DFT results

BeLi2SiTe4 (I-4, no. 82) | GGA-PBEsol | V/N 26.8 Å3/atom
In4GaP3As2 (R3m, no. 160) | GGA-PBEsol | V/N 25.4 Å3/atom
Ti3Zn intermetallic (P6_3/mmc, no. 194) | PET-OMat-S (machine-learned potential) | V/N 16.3 Å3/atom
Cd2SnS2Te (P3m1, no. 156) | r2SCAN+SOC | V/N 24.1 Å3/atom
CuAu-ordered copper indium disulfide (P-4m2, no. 115), under biaxial strain of +3% in the (100) plane | BEEF-vdW | V/N 23.2 Å3/atom [measured: unstrained CuInS2 (I-42d): volume = 21.20 Å³/atom (diffraction)]
Hg3ZnSTe3 (Amm2, no. 38) | HSE06 hybrid DFT | V/N 31.3 Å3/atom
rock-salt NbC (Fm-3m), -1% biaxial strain in the (110) plane | r2SCAN+D3(BJ) | V/N 11.0 Å3/atom [measured: unstrained NbC (Fm-3m): volume = 11.16 Å³/atom (diffraction)]
Mo4C3Si (Pmm2) | HSE06 hybrid DFT | V/N 11.3 Å3/atom
Sn2Ge4SiC (Fmm2) | HSE03 | V/N 21.9 Å3/atom
Al2NP (R3m, no. 160), under biaxial strain of -1.5% in the (0001) plane | HSEsol | V/N 14.4 Å3/atom
IrRhIn2 intermetallic (P4/mmm, no. 123) | HSE06 hybrid DFT | V/N 16.5 Å3/atom
Mg4HfGeO8 (F-43m, no. 216) | r2SCAN meta-GGA | V/N 10.8 Å3/atom